Simulation summary

compound; space group; theory; volume [Å³/atom]; expt.
potassium niobium oxide (KNbO3); C2/m; WC; 15.7; KNbO3 (P4mm): volume = 12.98 Å³/atom (diffraction)
PtNi3Si4; Pm; PET-OMat-S (machine-learned potential); 13.0; -
NbTaSi2; P4/mmm; PBEsol; 16.6; -
Hf3SnO8; P-43m; SevenNet-l3i5 (machine-learned potential); 11.3; -